With HSE, we obtain for rhombohedral ordered In$_{0.5}$Al$_{2.5}$N$_2$As in R3 a calculated smallest valence-to-conduction band gap at the same k-point of 2.358 eV. Calculations on anatase TiO$_2$ (+1.5% uniaxial strain along [110], other dimensions held) with HSE yield a calculated smallest valence-to-conduction band gap at the same k-point of 3.907 eV. Measurements on unstrained TiO2 (anatase, I41/amd) find a smallest direct gap of 3.98 eV (experiment quoted from earlier work).